Simulation summary

* anatase-type ZrO2 (space group I41/amd), (001) surface, 10.8 Å film: DFT (PBE) theoretical smallest direct gap 3.260 eV; vs experimental value: bulk ZrO2 (monoclinic, P21/c): smallest direct gap 5.3 eV (electron energy loss spectroscopy)
* Sc₃In₅BAl₃N₁₂ (space group P31m, No. 157): BLYP (remark: doubtful: it includes the strain energy of another functional's geometry) energy of formation -0.9 eV/atom
* ordered NbAs₀.₅P₀.₅ (space group Imm2, No. 44), (100) face, 8.5 Å thick film: WC theoretical band gap 0.0 eV
* CoCu2 (space group I4/mmm), (110) surface, 5.2 Å film: DFT (PBEsol) density of states within about 0.2 eV of the Fermi level 0.970 states/eV per atom, spin polarisation near the Fermi level -68.06 %, largest spin moment on one atom 1.768 μB
* TiSiO₄ (space group P2, No. 3), neutral O monovacancy (site 6 of 6), 36-atom cell, chemical potentials of the pure elements: MACE-MPA-0 (machine-learned potential) defect formation energy 5.5 eV
* Nb₂ScYSe₁₂, 2D form: DFT (PBEsol) density of states within about 0.4 eV of the Fermi level 0.290 states/eV per atom, energy of mixing from YNbSe6 and ScNbSe6 as such sheets 1.612 meV/atom
* TiSc₂SiO₇ (space group Cm, No. 8), (010) face, 8.6 Å thick film: WC (remark: doubtful: it includes the strain energy of another functional's geometry) surface energy 1.4 J/m2
* rock-salt BaO (space group Fm-3m), (001) surface, 11.2 Å film: DFT (PBE) (remark: doubtful: it includes the strain energy of another functional's geometry) surface energy 0.3 J/m2
* ordered In₀.₂₅Ga₀.₂₅Al₀.₅P (space group R3m, No. 160), neutral Ga on the P site (next to 3 Al and 1 Ga), 32-atom cell, chemical potentials of the pure elements: DFT (PBEsol) (remark: doubtful) defect formation energy 2.9 eV
* MoTaGe₂Si₂ (space group C2/m, No. 12), (100) face, 16.3 Å thick film: DFT (PBE) density of states within about 0.2 eV of the Fermi level 0.471 states/eV per atom
* Na2Al2SiGe (space group P4mm): DFT (PBE) lattice constant a 4.166 Å, lattice constant c 7.399 Å
* MoTaN₂ (space group P3̄m1, No. 164), (101̄0) face, 5.0 Å thick film: DFT (PBE) work function 4.6 eV